compound, space group, case, lab value, theory, remark, formation energy per atom [eV atom⁻¹]
CuTlSe₂, "I4̄2d, No. 122", -, "formation enthalpy -97.91 kJ/mol (298 K, EMF with Cu4RbCl3I2 solid electrolyte)", DFT-PBEsol, -, -0.2
W₄S₃Te₅, "Cm, No. 8", -, -, SCAN, doubtful: it includes the strain energy of another functional's geometry, -0.3
TiPd₂Zn, "P4/mmm, No. 123", -, -, MACE-MPA-0 (machine-learned potential), -, -0.6
Sn3S2Se4, -, sheet, -, SCAN, doubtful: it includes the strain energy of another functional's geometry, -0.4
WMo₂S₃Se₃, "Cm, No. 8", "ultrathin sheet, number of layers: 1", -, DFT-PBE, doubtful: it includes the strain energy of another functional's geometry, -0.8
AlGaHfMoO8, Cm, -, -, DFT-PBEsol, -, -2.5
HfTiS4, Pc, -, -, DFT-PBE, -, -1.3
NbWTe₂S₂, -, ultrathin sheet, -, MACE-MPA-0 (machine-learned potential), -, -0.6
HfZr₄Ta₂N₇, "C2/m, No. 12", -, -, TPSS, doubtful: it includes the strain energy of another functional's geometry, -1.6
CdSnP₂ chalcopyrite, -, -, formation enthalpy -89.8 kJ/mol, RPBE, -, -0.1
orthorhombic Bi₂Se₃, "Pnma, No. 62", -, "Bi2Se3 (R-3m): formation enthalpy -33.5 kcal/mol (298 K, high-temperature calorimetry)", LAK, doubtful: it includes the strain energy of another functional's geometry, -0.3
Bi₅SbSe₉, -, ultrathin sheet, -, DFT-PBEsol, -, -0.3
Hf₂TiNbO₈, "I4̄m2, No. 119", -, -, MACE-MPA-0 (machine-learned potential), -, -3.2
Li₂ClBr, "P4/mmm, No. 123", -, -, TPSS, doubtful: it includes the strain energy of another functional's geometry, -1.7
TiGeN₂O, "Cc, No. 9", -, -, DFT-PBE, -, -1.1
Cd₂PI, "P3m1, No. 156", -, -, PET-OMAD-S+D3(BJ) (machine-learned potential), -, -0.2
TiIrSi₂, "P2₁/m, No. 11", -, -, DFT-PBE, doubtful: it includes the strain energy of another functional's geometry, -0.6
Tl2ClBr, R-3m, -, -, DFT-PBEsol, -, -0.9
layered LiMoO₂, "R3̄m, No. 166", -, -, DFT-PBEsol, -, -2.0
Co₃Ni₃Sn₄S₄, "Cm, No. 8", -, -, DFT (LDA), doubtful: it includes the strain energy of another functional's geometry, -0.5
ZrO₂, "Pca2₁, No. 29", -, ZrO2 (phase not stated): formation enthalpy -258.2 kcal/mol (298 K), DFT-PBE, doubtful: it includes the strain energy of another functional's geometry, -3.4
DyLaRu6BC3, P-6m2, -, -, DFT-PBE, -, -0.1
Sn₃GeO₈, "P2/m, No. 10", -, -, SevenNet-l3i5 (machine-learned potential), -, -1.6
BiSb₇Te₃Se₃, "Cm, No. 8", -, -, PET-OMAD-S+D3(BJ) (machine-learned potential), -, -0.1
TaVNb4N6, P-62m, -, -, revPBE, doubtful: it includes the strain energy of another functional's geometry, -1.0
HfZrN₂, "P6̄m2, No. 187", -, -, DFT-PBEsol, -, -1.9
WMoTe2Se2, Pm, -, -, optB88-vdW, doubtful: it includes the strain energy of another functional's geometry, -0.3
Ga₄Al₃PAs₆, "R3m, No. 160", -, -, DFT-PBEsol, -, -0.4
Ba₂SrTi₃O₉, "Amm2, No. 38", -, -, rSCAN, doubtful: it includes the strain energy of another functional's geometry, -3.4
KAgIn2Se4, I-4, -, -, DFT-PBEsol, doubtful: it relaxed to a cell whose proportions differ from the given one's by over 8%, -0.5
Li₄SiCPN₃, "Amm2, No. 38", -, -, PET-OMat-S (machine-learned potential), -, -0.4
Ba₄Mg₂P₃Cl₃, "C2/m, No. 12", -, -, DFT-PBEsol, -, -1.4